Computed values

[PET-OMAD-S+D3(BJ) (machine-learned potential)] orthorhombic YInSc2N4 (Cmmm): average volume per atom = 12.0 Å³/atom
[DFT-PBE] rhombohedral Ca2F3Cl (R3m): average volume per atom = 17.4 Å³/atom
[PBE+D3(BJ)] orthorhombic W2S3Te (Pmn2_1): average volume per atom = 19.2 Å³/atom
[PET-MAD-S 1.6 (machine-learned potential)] Au2Cu (P-3m1): average volume per atom = 15.9 Å³/atom
[DFT-PBEsol] Na4Zn4AsPSb2 (I4mm): average volume per atom = 21.5 Å³/atom
[DFT-PBE] chalcopyrite cadmium germanium diarsenide: average volume per atom = 26.5 Å³/atom
[DFT (LDA)] rhombohedral cadmium dichloride (R-3m): average volume per atom = 23.1 Å³/atom [measured: volume 24.94 Å³/atom (diffraction)]
[DFT-r2SCAN] monoclinic Al4InP5 (Cm): average volume per atom = 21.5 Å³/atom
[PBE+D3] tetragonal Al2SbAs (P-4m2): average volume per atom = 26.2 Å³/atom
[rVV10] monoclinic SnGeSb4Te8 (Cm): average volume per atom = 33.6 Å³/atom
[bond-order (force field)] trigonal Zn2CdTe3 (P3m1): average volume per atom = 29.5 Å³/atom
[DFT-PBE] trigonal Mo2NbCN2 (P3m1): average volume per atom = 10.5 Å³/atom
[DFT-PBEsol] tetragonal Ni2Pt2Si3Ge (I4mm): average volume per atom = 13.3 Å³/atom
[DFT-PBE] tetragonal Ni2MgO4 (I4_1/a): average volume per atom = 10.2 Å³/atom
[DFT-PBE] zinc-blende indium monoantimonide (F-43m): average volume per atom = 36.5 Å³/atom [measured: volume 33.98 Å³/atom (diffraction)]
[DFT-PBE] orthorhombic TiHfC (Cmmm): average volume per atom = 14.8 Å³/atom